Computed values

Experiment gives SrTiO3 (Pm-3m) an electron mass of 1.5 mₑ (a cyclotron mass, at a low temperature, by quantum oscillations, on electron-doped single crystals).
Q: What does PBE+U give for cubic strontium titanium trioxide (Pm-3m)?
A: The mean electron effective mass is 0.66 m_e.

Task: estimate the PBEsol result for Mg5ZnSSe5 (Pm).
Answer: mean electron effective mass 0.19 m_e